## AlIr$_2$Sc (P4/mmm)
r²SCAN results
average QTAIM atomic volume of Sc: 8.7 Å³
average QTAIM atomic volume of Ir: 22.9 Å³
average QTAIM atomic volume of Al: 5.2 Å³

## NiSrZn$_2$ (R-3m)
r²SCAN results
electric field gradient (EFG) V$_{zz}$ at strontium nuclei: -6.15 ×10²¹ V/m²
asymmetry parameter of the electric field gradient at Sr: 0.00
magnitude of the Sr quadrupole coupling constant: 45.4 MHz
highest Sr NQR frequency: 7.56 MHz
electric field gradient (EFG) V$_{zz}$ at nickel nuclei: 2.01 ×10²¹ V/m²
asymmetry parameter of the electric field gradient at Ni: 0.00

## BaAg2VSe3S (P1)
r²SCAN+rVV10 results
formation energy from the elements: -0.96 eV/atom

## ordered W$_{1.5}$Mo$_{1.5}$Al (R32)
r²SCAN results
ħω_p (intraband, unscreened): 4.31 eV
lowest-energy plasmon: 22.02 eV
opaque-surface solar absorptance α$_{sol}$: 40 %
T$_{vis}$ of a 10 nm film: 14 %
spectral width of the hyperbolic regime: 0.00 eV
average imaginary part of the interband relative permittivity (800–2500 nm): 44

## Au$_4$YZn$_6$ (P-6m2)
r²SCAN results
ε″ (interband, 3 eV): 8.9
ε″ (interband, 5 eV): 5.7

## Al$_7$CuLa$_2$ (P4mm)
r²SCAN results
La 5d partial density of states at the Fermi level per eV per La atom: 0.38
La 4f partial density of states at the Fermi level per eV per La atom: 0.10
Cu 3d partial density of states at the Fermi level per eV per Cu atom: 0.045
Al 3p partial density of states at the Fermi level per eV per Al atom: 0.16

## monoclinic ClKO$_3$
r²SCAN results
V/N: 17.0 Å^3/atom
experiment: volume = 17.05 Å³/atom (diffraction)

## PtCuZn3 (C2/c)
r²SCAN results
average QTAIM atomic volume of Pt: 19.8 Å³
average QTAIM atomic volume of Cu: 12.2 Å³
average QTAIM atomic volume of Zn: 11.8 Å³